formula  space group  system  lab value  method  result
hexagonal BaGa(BO₃)F₂  #176  -  -  r2SCAN  formation energy -3.06 eV atom⁻¹
monoclinic AgAsS₂  #15  -  -  PBE  formation energy -0.09 eV atom⁻¹
cubic Laves phase ScCo₂  -  double counting: fixed, kelvin: 600  -  PBEsol+DMFT at 600 K with a fixed double counting  magnetic-ion character at the poorer band edge in DMFT, set to 0 if gapless or if a wide band determines the gap 0.0 %
monoclinic ZnTh₂TiP₂N₈  #5  -  -  r2SCAN  r2SCAN-calculated ε_inf 7.92
monoclinic Y(OH)₃  #4  -  -  r2SCAN+rVV10, harmonic  lowest zone-center optical phonon frequency from r2SCAN (imaginary modes shown as negative) 123 cm-1; highest Γ-point phonon frequency without LO-TO splitting (r2SCAN) 3771 cm-1; lowest phonon frequency at cell-doubling wave vectors from r2SCAN (negative values denote imaginary modes) 53 cm-1; maximum phonon energy ħω_max (r²SCAN) 3785 cm-1; ⟨ωph⟩ (r2SCAN) 904 cm-1; ratio of the frequencies just above and just below the lowest phonon gap in r2SCAN (1 for a gapless spectrum) 1.03
Be9Al2As8  P-4  -  -  r2SCAN  average volume per atom 16.4 Å³ per atom
LuOF  Pca21  -  -  HSE06  calculated band gap Eg 6.33 eV
orthorhombic TaOF₃  #19  -  -  r2SCAN+rVV10  formation energy -3.32 eV atom⁻¹
hexagonal Na₂ZrF₆  #189  -  Na2ZrF6 (P21/c): volume 13.34 Å³/atom (diffraction)  r2SCAN  average volume per atom 11.2 Å³ per atom
PrMg2PdSn  I4/mmm  -  -  isotropic Eliashberg theory in PBEsol  isotropic Eliashberg Tc 0.0 K
TaNiB2  Pnma  -  -  r2SCAN  shear modulus μ 189.5 GPa; E 468 GPa
orthorhombic Li₈GdCu  #51  -  -  r2SCAN  average volume per atom 21.2 Å³ per atom
orthorhombic Gd₂Mg₃Tl₃  #65  -  -  r2SCAN  net magnetization 0.00 Bohr magnetons per atom
RbTaB2O6  Pmn21  -  -  PBE  formation energy -2.59 eV atom⁻¹
tetragonal SrPd₂Cu₂Si₄  #105  -  -  r2SCAN  net magnetization 0.00 Bohr magnetons per atom
VIr3Ge4  Pm  -  -  r2SCAN  maximum local magnetic moment 1.74 μB; saturation magnetisation μ_0M_s 0.00 T; magnitude of the spin polarization at the Fermi level 0.0 %; energy gain of the FM state over the most stable alternative spin configuration -42 meV per magnetic atom
tetragonal Th₂GeO₆  #142  -  -  r2SCAN  average volume per atom 13.4 Å³ per atom
rhombohedral Pt₃Au₂Ga₆Al₄  #166  -  -  r2SCAN  average volume per atom 17.8 Å³ per atom
rhombohedral CsIrTe₂  #166  -  -  PBE  average volume per atom 31.5 Å³ per atom
orthorhombic As₂O₃  #43  -  As2O3 (phase not stated): formation enthalpy -656.8 kJ/mol  r2SCAN+rVV10  formation energy -1.25 eV atom⁻¹
monoclinic CsAgCl₂  #15  -  -  r2SCAN+rVV10  formation energy -1.49 eV atom⁻¹
monoclinic YSe₂  #14  -  -  r2SCAN  ρ_calc 5.87 g/cm^3; E_hull (compound itself excluded from the hull) 23 meV per atom; atomisation energy per atom 4.87 eV atom⁻¹
orthorhombic Yb₂ZrS₄  #65  -  -  the Hubbard-I limit (on PBEsol, with multiplets scaled to measurement)  Hubbard-I f-ion valence 2
tetragonal RbPdAuCl₄  #123  -  -  r2SCAN  ρ_calc 3.80 g/cm^3; E_hull (compound itself excluded from the hull) 192 meV per atom; atomisation energy per atom 2.79 eV atom⁻¹; D(EF) 0.16 per eV per atom